Formula, Space group, Method, Calculated band-gap energy [eV], measured
ScNbO4, Pnc2, vdW-DF-C09, 3.30, "ScNbO4 (monoclinic wolframite-type, P2/c): band gap = 4.8 eV (powder, UV-vis diffuse reflectance)"